{"compound": "CuFeF₄", "space_group": "Cmmm", "method": "DFT (PBE)", "remark": "doubtful", "mean density of states in a window of roughly ±0.2 eV centred on EF [states/eV per atom]": 0.626, "near-EF spin polarization [%]": -99.43}
{"compound": "TiSi", "space_group": "Cmmm", "system": "-0.5% biaxial strain in the (010) plane", "method": "DFT (PBEsol)", "mean density of states in a window of roughly ±0.2 eV centred on EF [states/eV per atom]": 0.551, "average vF [10⁵ m/s]": 4.345, "E(ε) − E(0) [meV per atom]": 0.737, "mean in-plane stress σ∥ (positive = tensile) [GPa]": -1.102}
{"compound": "Ag5CuBi2", "space_group": "Pmm2", "system": "on the lattice of Ag5CuSn2", "method": "DFT (PBE)", "mean density of states in a window of roughly ±0.2 eV centred on EF [states/eV per atom]": 0.270}
{"compound": "VNbO₄", "space_group": "P4̄2₁m", "system": "-1.6% biaxial strain in the (110) plane", "method": "DFT (PBEsol)", "mean atomic volume [Å³ per atom]": 10}
{"compound": "BiSb₃Se₂Te₄", "system": "2D form, +0.5% uniaxial strain along a shortest lattice vector", "method": "DFT (PBEsol)", "a [angstrom]": 4.205, "b [angstrom]": 7.249, "⟨dNN⟩ [angstrom]": 2.971, "distance between the outermost atomic planes [angstrom]": 7.077, "minimum first-shell distance around Te [angstrom]": 2.937, "longest center-to-vertex distance in the Te coordination polyhedron [angstrom]": 3.040}
{"compound": "Cd₃HgZn₂S₆", "space_group": "Cm", "system": "-1.2% uniaxial strain along [100]", "method": "RPBE", "calculated bandgap energy [eV]": 1.3}
{"compound": "SrMg₂Tl", "space_group": "P4/mmm", "method": "DFT (PBEsol)", "mean atomic volume [Å³ per atom]": 29}
{"compound": "Y₃CF₅", "space_group": "P6̄2m", "system": "at 6 GPa", "method": "r2SCAN meta-GGA", "calculated direct band gap [eV]": 1.359}
{"compound": "NbRh", "space_group": "Pmma", "system": "+2% uniaxial strain along [010]", "method": "DFT (PBE)", "mean density of states in a window of roughly ±0.2 eV centred on EF [states/eV per atom]": 1.071, "average vF [10⁵ m/s]": 3.820}
{"compound": "Mg₂SnGeN₄", "space_group": "Pc", "method": "DFT (PBE)", "average electron effective mass [m0]": 0.19}
{"compound": "ZrCrN₂", "space_group": "P4/mmm", "system": "+1.5% biaxial strain in the (001) plane", "method": "DFT (PBEsol)", "a [angstrom]": 3.153, "cell parameter along the c axis [angstrom]": 4.327, "D_calc [g cm⁻³]": 6.610, "⟨dNN⟩ [angstrom]": 2.164, "minimum first-shell distance around N [angstrom]": 2.164, "longest center-to-vertex distance in the N coordination polyhedron [angstrom]": 2.229}
{"compound": "Li2Sn2C3", "space_group": "R3m", "system": "at 2 GPa", "method": "PBE+D3", "mean density of states in a window of roughly ±0.2 eV centred on EF [states/eV per atom]": 0.331}
{"compound": "HfZrBr₃Cl₃", "space_group": "P31m", "system": "at 0.5 GPa", "method": "PBE+D3(BJ)", "calculated bandgap energy [eV]": 0.0}
{"compound": "ScSbO₄", "space_group": "I4₁/amd", "system": "on the lattice of ScPO4", "method": "HSE06 hybrid DFT", "calculated bandgap energy [eV]": 4.3}
{"compound": "Sb₂OTe₂", "system": "2D form, +1.5% biaxial strain in its plane", "method": "PET-MAD-S 1.6+D3(BJ) (machine-learned potential)", "E(ε) − E(0) [meV per atom]": 2.838, "avg. in-plane σ2D (tension > 0) [N/m]": 0.611}
{"compound": "Sr₂AlNbO₆", "space_group": "P4/mmm", "system": "+1.5% uniaxial strain along [100]", "method": "HSE06@PBE", "calculated bandgap energy [eV]": 2.5}
{"compound": "Zn₂STe", "space_group": "P3m1", "system": "-2.25% uniaxial strain along [1-100]", "method": "HSE06@PBE", "calculated bandgap energy [eV]": 0.9, "measured": "unstrained ZnS0.5Te0.5 (alloy): band gap 2.36 eV"}
{"compound": "YAl₅N₆", "space_group": "P3m1", "method": "PET-OMat-S (machine-learned potential)", "formation energy [eV atom⁻¹]": -1.3}
{"compound": "LiH", "space_group": "Fm-3m", "method": "DFT-LDA", "mean atomic volume [Å³ per atom]": 8, "measured": "volume 8.45 Å³/atom (diffraction)"}
{"compound": "TiMo₂ReS₈", "space_group": "P6̄m2", "system": "+3% shear strain between [11-20] and [1-100]", "method": "rev-vdW-DF2", "⟨dNN⟩ [angstrom]": 2.404, "minimum first-shell distance around Re [angstrom]": 2.385, "longest center-to-vertex distance in the Re coordination polyhedron [angstrom]": 2.396}
{"compound": "Fe₅Pt₃Ni₄", "space_group": "Pm", "method": "r2SCAN meta-GGA", "mean density of states in a window of roughly ±0.4 eV centred on EF [states/eV per atom]": 0.682, "near-EF spin polarization [%]": -57.03, "maximum spin magnetic moment on a single atom [Bohr magnetons]": 3.177}
{"compound": "CdCl2-type CoCl2", "space_group": "R-3m", "system": "-2.25% biaxial strain in the (0001) plane", "method": "rev-vdW-DF2", "mean atomic volume [Å³ per atom]": 19, "measured": "unstrained CoCl2 (R-3m): volume 21.09 Å³/atom (diffraction)"}
{"compound": "InGaAl₂O₆", "space_group": "R3", "system": "+2.4% uniaxial strain along [0001]", "method": "HSE06@PBE", "calculated bandgap energy [eV]": 4.7}
{"compound": "SnGeTe₂", "space_group": "C2/m", "system": "R-3m order", "method": "DFT (PBEsol)", "D_calc [g cm⁻³]": 6.537, "⟨dNN⟩ [angstrom]": 3.013}
{"compound": "In₈P₇As", "space_group": "Cm", "method": "GFN1-xTB (tight binding)", "mean atomic volume [Å³ per atom]": 28}
{"compound": "Pb₃ZrTi₂O₉", "space_group": "Cm", "system": "+1% biaxial strain in the (001) plane", "method": "WC", "harmonic mean of the directional hole effective masses [m0]": 0.552}
{"compound": "wurtzite InP", "method": "DFT (PBEsol)", "calculated direct band gap [eV]": 0.522, "measured": "InP (P63mc): band gap 1.42 eV (nanostructure, 300 K, photoluminescence)"}
{"compound": "SnMoS₄", "space_group": "P2/m", "method": "DFT-LDA", "bulk modulus [GPa]": 55}
{"compound": "NiO", "space_group": "P42/mmc", "system": "-2% uniaxial strain along [100]", "method": "rigid-ion Morse (force field)", "lowest q = 0 optical phonon frequency ν_opt (minus sign if imaginary) [cm^-1]": 90.42}
{"compound": "VCoSi", "space_group": "F4̄3m", "system": "+3% uniaxial strain along [001], other dimensions held", "method": "DFT (PBE)", "E(ε) − E(0) [meV per atom]": 10.95, "uniaxial stress σ (positive in tension) [GPa]": 8.667}
{"compound": "Fe₃Pd₅", "space_group": "Pm", "method": "MACE-MPA-0 (machine-learned potential)", "GH [GPa]": 54.87, "Young's modulus (Voigt–Reuss–Hill average) [GPa]": 146.9, "Poisson's ratio (Voigt–Reuss–Hill average)": 0.339, "isotropic aggregate VP [km/s]": 4.737, "polycrystalline shear wave velocity [km/s]": 2.337, "Debye temperature from elastic wave velocities [K]": 320.7}
{"compound": "rock-salt ZrN", "method": "DFT-LDA", "C44 [GPa]": 123.8, "Poisson's ratio (Voigt–Reuss–Hill average)": 0.255, "isotropic aggregate VP [km/s]": 8.198, "polycrystalline shear wave velocity [km/s]": 4.699, "Debye temperature from elastic wave velocities [K]": 686.0, "measured": "C44 138 GPa (rock salt), Poisson's ratio 0.25, Debye temperature 515 K (calorimetric, heat capacity)"}